Calculated properties

1. ZrZn3 [P63/mmc], (0001) surface, 8.6 Å film: DFT (PBEsol) electronic density of states near the Fermi level (within about 0.2 eV) 0.540 states/eV per atom
2. orthorhombic MnWFeB2 [Cmmm]: r2SCAN meta-GGA (remark: doubtful: it includes the strain energy of another functional's geometry) mixing energy relative to Mn2FeB2 and W2FeB2 in the P4/mbm structure 60.99 meV/atom
3. CaSnO3 [R-3], (10-11) surface, 9.1 Å film: DFT (PBEsol) ionisation energy 5.09 eV; vs experiment: CaSnO3 (Pnma): ionisation energy 8.305 eV (film, 12 nm, in situ UPS)
4. orthorhombic FeIrB [Fdd2], neutral B vacancy, 24-atom cell, from the pure elements: DFT (PBEsol) formation energy E_f 1.76 eV
5. MoReS4 [Cm], sheet, 1 layer: r2SCAN+D3(BJ) energy of cleavage 0.45 J/m2
6. trigonal Rb2KRhCl6 [P-3m1], S atom occupying a Cl lattice site, 1 in 18: HSE06 hybrid DFT theoretical largest Eg near the Fermi energy 1.706 eV, theoretical E_gap (HOMO-LUMO) 1.706 eV, total spin moment per cell 1 μ_B, highest spin magnetic moment among all atomic sites 0.520 μ_B
7. monoclinic Si2CN4 [Pc], Ni atom occupying a Si lattice site, 1 in 8: PBEsol+U+SOC total spin moment per cell 3.993 μ_B, highest spin magnetic moment among all atomic sites 1.912 μ_B, largest orbital moment magnitude on any atom 0.158 μ_B
8. KHClI [Pm]: HSE06 hybrid DFT unit-cell parameter a 4.931 angstrom, length of lattice vector b 4.696 angstrom, unit-cell parameter c 6.875 angstrom
9. HfNbAg, film, in (100) orientation,, about 8 Å thick, with Li for the outermost Ag: HSE06 hybrid DFT theoretical electronic band gap 0.00 eV
10. hexagonal ScTe [P63/mmc], In atom occupying a Sc lattice site, 1 in 16: r2SCAN+SOC electronic density of states near the Fermi level (within about 0.4 eV) 0.623 states/eV per atom
11. rhombohedral Ti7Ni6 [R-3m]: MEAM (force field) (remark: without LO-TO splitting) maximum zone-center phonon frequency (no LO-TO splitting) 336 1/cm
12. lambda-MnO2: DFT (PBEsol) (remark: not the ground state) highest spin magnetic moment among all atomic sites 2.600 μ_B; vs experiment: MnO2 (P42/mnm): ordered moment 2.34 μB (for Mn)
13. Ni3CuAl2 [Cmmm]: MACE-MPA-0 (machine-learned potential) Voigt–Reuss–Hill shear modulus 60.57 GPa, E_Hill 160.7 GPa, Poisson's ratio (Hill) 0.327, longitudinal wave velocity of the polycrystalline aggregate 5.843 km/s, speed of sound (shear waves, polycrystal) 2.965 km/s, θD from the mean sound velocity 434.7 K
14. hexagonal ScAgSn(11-20) surface [P-6m2], 9.3 Å film: DFT (PBEsol) electronic density of states near the Fermi level (within about 0.2 eV) 0.818 states/eV per atom
15. monoclinic Mg2Sn3GeO6 [Cm]: r2SCANh energy at which optical absorption first reaches 10 per micrometre 3.186 eV, spectral reflectance at 589 nm 16.11 %, index of refraction n for 589 nm light 2.341, optical extinction coefficient at a wavelength of 589 nm 0.000, index of refraction n for 193 nm light 1.683, optical extinction coefficient at a wavelength of 193 nm 1.266
16. monoclinic CaSc2Zn9(100) surface [C2/m], 4.3 Å film: BLYP (remark: doubtful: it includes the strain energy of another functional's geometry) surface energy γ 1.06 J/m2
17. monoclinic Rb3KCu2P2 [Pm], neutral Rb vacancy (site 2 of 3), 32-atom cell: DFT (PBEsol) (remark: doubtful) total spin moment per cell 0.227 μ_B, highest spin magnetic moment among all atomic sites 0.027 μ_B
18. tetragonal MnPd6Bi [P4/mmm], neutral Bi vacancy, 32-atom cell, from the pure elements: r2SCAN+rVV10 (remark: doubtful: it includes the strain energy of another functional's geometry) formation energy E_f 2.85 eV
19. MnFe2Al [I4/mmm], Mg substituting for Mn, 1 in 8: r2SCAN meta-GGA (remark: doubtful) total spin moment per cell 0.969 μ_B, highest spin magnetic moment among all atomic sites 2.871 μ_B
20. rhombohedral Zr2Ti2CrN5 [R3m], neutral Zr vacancy (site 2 of 2), 40-atom cell: SCAN+rVV10 (remark: doubtful) total spin moment per cell 10.26 μ_B
21. half-Heusler LiGaSi(110) surface, 4.1 Å film: HISS theoretical lowest direct bandgap 1.017 eV
22. rhombohedral Ta6MnAl6 [R-3m], vanadium atom occupying a Ta lattice site (14-fold site), 1 in 24: PET-OMat-S (machine-learned potential) (remark: not the ground state) substitution energy 0.10 eV
23. RbAg2AuSe2 [C2/m]: vdW-DF (remark: doubtful: it relaxed to a cell whose proportions differ from the given one's by over 8%) V/N 31.4 A^3/atom
24. L12 MnNi3, In atom occupying a Mn lattice site, 1 in 8: r2SCAN meta-GGA electronic density of states near the Fermi level (within about 0.4 eV) 0.629 states/eV per atom, spin polarization around the Fermi energy -31.51 %, total spin moment per cell 39.46 μ_B, highest spin magnetic moment among all atomic sites 3.642 μ_B